rev-vdW-DF2 predicts that Ce3Pd3Bi4 [I-43d] has a computed band gap of 0.2 eV. When MnPS3 (C2/m) is measured, the band gap is 3.0 eV. LAK predicts that MnPS3 [C2/m, #12] has a computed band gap of 2.4 eV. B3LYP gives Na2W2O7 [Cmce, #64] a computed band gap of 5.7 eV. In the lab, Y2S3 (P21/m) shows a band gap of 2.58 eV (monoclinic). LAK predicts that δ-Y2S3 (structure relaxed at the r²SCAN level) has a computed band gap of 2.1 eV.